DFT (r2SCAN) gives Cs2Ge2S2Se2Sr (C2/m) a mean electron mass of 0.35 electron masses. r²SCAN+rVV10 gives As4CdMgSn2 (I-4) (remark: doubtful: it includes the strain energy of another functional's geometry) an energy of formation of -0.29 eV per atom. PBE0-1/3 predicts that wurtzite GaAs (P63mc) has a theoretical band gap of 2.54 eV. Experiment gives GaAs (phase not stated) a band gap of 1.4 eV (cesiated surface). PET-MAD-S 1.6 (machine-learned potential) gives AuNb3 (Pm-3n) a volume of 17.8 Å³ per atom. Experimentally, it has a volume of 17.73 Å³/atom (diffraction). r²SCAN-L gives CaGa2Zn (R-3m) an energy of formation of -0.35 eV per atom. hybrid DFT (HSE06) gives AgGa2LiSe4 (I-42m) a theoretical band gap of 1.71 eV. In the lab, Li0.5Ag0.5GaSe2 (alloy, I-42d) shows a band gap of 2.2 eV. DFT (LDA) predicts that AsHMg2 (R-3m) (remark: without LO-TO splitting) has a top optical phonon of 672 cm⁻¹. mBJ predicts that Al5AsSb4 (Imm2) has a hole mass (harmonic mean over directions) of 0.359 m_e. DFT-PBEsol predicts that Cu2S3Si (Cmc21) (biaxially strained by +1.5% in the (010) plane) has a static permittivity of 11.1. PET-OMAD-S (machine-learned potential) predicts that diphosphorus triselenide (P2Se3) (P21/m) has an energy of formation of -0.03 eV per atom. DFT (r2SCAN) predicts that CdMgS2SeSn (Cm) has an energy of formation of -0.87 eV per atom. rVV10 predicts that Mo2SSe2Te (Pm) (biaxially strained by -1% in the (001) plane) has a volume of 21.7 Å³ per atom. TM predicts that CaLaSi2 (Amm2) has a density of states within about 0.2 eV of the Fermi level of 0.626 states/eV per atom and a mean Fermi velocity of 3.044 10⁵ m/s. DFT-PBEsol gives AgTiZr2 (P42/mmc) an energy of formation of -0.01 eV per atom. DFT-PBEsol gives CrB-type titanium monoboride a density of states within about 0.2 eV of the Fermi level of 0.536 states/eV per atom, a mean Fermi velocity of 3.692 10⁵ m/s, a shear modulus (Hill average) of 199.4 GPa, a Young's modulus (Hill average) of 458.3 GPa, a Poisson's ratio (Hill average) of 0.149 and a longitudinal speed of sound in a polycrystal of 10.16 km/s. In the lab, TiB (Pnma) shows a Young's modulus of 467 GPa (whisker). G0W0+BSE gives Ag2CdCl6Sn (R3) a binding energy of the lowest direct exciton of 0.656 eV, an energy of the lowest bright exciton of 3.840 eV and a refractive index at 589 nm with excitons of 2.097. MACE-MPA-0 (machine-learned potential) predicts that Y3Ir2Pd (P4/mmm) has a lowest optical phonon at the zone centre (negative if imaginary) of 58.03 cm⁻¹. rVV10 predicts that As2CdGe2 (R-3m) has a lowest optical phonon at the zone centre (negative if imaginary) of 53.62 cm⁻¹. DFT-PBEsol gives FeMoV2 (Fm-3m) (lattice fixed to that of V2CrFe) (remark: doubtful) a mean Fermi velocity of 2.806 10⁵ m/s. rev-vdW-DF2 gives LiPSn (P3m1) (remark: without LO-TO splitting) a top optical phonon of 296 cm⁻¹. DFT (LDA) predicts that CdCsNaS4Sn (I-4) has a theoretical smallest direct gap of 1.731 eV. WC predicts that Cd2MgS2Se4Zn3 (P1) has an energy of formation of -0.76 eV per atom. BLYP predicts that Co4Rh (I4/m) has a density of states within about 0.4 eV of the Fermi level of 1.311 states/eV per atom, a spin polarisation near the Fermi level of -59.12 % and a largest spin moment on one atom of 1.761 μB. DFT (r2SCAN) predicts that Rh5Ru (P4/mmm) has a volume of 13.7 Å³ per atom. DFT (r2SCAN) predicts that AlGa2NP2 (Imm2) has a volume of 16.7 Å³ per atom. DFT (r2SCAN) gives BeHgMg2S4 (R3m) a volume of 21.3 Å³ per atom. hybrid DFT (HSE06) predicts that Ga2S2Se (Cc) (-3% (001) biaxial strain, out-of-plane dimension fixed) has a theoretical smallest direct gap of 2.831 eV, an energy relative to the unstrained cell of 9.911 meV/atom and a mean in-plane stress, positive in tension of -2.482 GPa. SevenNet-l3i5 (machine-learned potential) predicts that As2BaCrNi (I-4m2) (P = 12 GPa) (remark: doubtful: it relaxed to a cell whose proportions differ from the given one's by over 8%; without LO-TO splitting) has a top optical phonon of 262 cm⁻¹. r²SCAN+D3(BJ)-ATM predicts that RbSeTl (R3m) (lattice fixed to that of RbTlS) has a theoretical smallest direct gap of 1.828 eV. HSE12s+SOC predicts that HfNb2O8Sr (C2/m) has a theoretical band gap of 6.03 eV. hybrid DFT (HSE06) gives Ir2NiTa (I-4m2) a theoretical band gap of 0.00 eV. AM05 predicts that Ag4BiSn (P4/mmm) has a volume of 20.1 Å³ per atom.